zinc-blende CdTe (F-43m), -1.5% biaxial strain in the (110) plane, other dimensions held
functional: AM05+SOC
effective mass of electrons: 0.05 m₀
measured: unstrained CdTe (zincblende, F-43m): electron mass 0.1 m_e (300 K)

α-alane (AlH₃)
functional: PBE+D3(BJ)
calculated minimum direct energy gap: 2.564 eV
measured: optical gap 3.72 eV (powder, UV-vis diffuse reflectance absorption edge)